Computed values

According to r2SCAN+rVV10, AgHg2AlS4 (I-42m) has a calculated direct gap Eg^dir of 0.90 eV.

According to hybrid DFT (HSE06), Al1 In1 Mg1 Te4 (No. 82) has a calculated direct gap Eg^dir of 2.44 eV, a calculated Eg (with SOC) of 2.00 eV, a volumetric mass density of 4.69 g cm⁻³ and an energy relative to competing phases of -4 meV per atom.

According to hybrid DFT (HSE06), Ac1 Nb1 O4 (No. 88) has a calculated direct gap Eg^dir of 6.16 eV, a volumetric mass density of 6.97 g cm⁻³ and an energy relative to competing phases of -109 meV per atom.

According to hybrid DFT (HSE06), Zn3In2S6 (P3m1) has a calculated direct gap Eg^dir of 0.77 eV. Experiment gives it a band gap of 2.8 eV (optical absorption).

At the r2SCANh level, BeGeAs2 (I-42d) shows a calculated direct gap Eg^dir of 1.83 eV, a volumetric mass density of 4.89 g cm⁻³ and an energy relative to competing phases of -68 meV per atom.

At the hybrid DFT (HSE06) level, Na6ZnO4 (P63mc) shows a calculated direct gap Eg^dir of 3.22 eV.

At the hybrid DFT (HSE06) level, CuHg2AlTe4 (I-4) shows a calculated direct gap Eg^dir of 1.02 eV and a calculated Eg (with SOC) of 0.77 eV.

According to hybrid DFT (HSE06), Y3NTe3 (P21/c) has a calculated direct gap Eg^dir of 1.88 eV and a calculated Eg (with SOC) of 1.65 eV.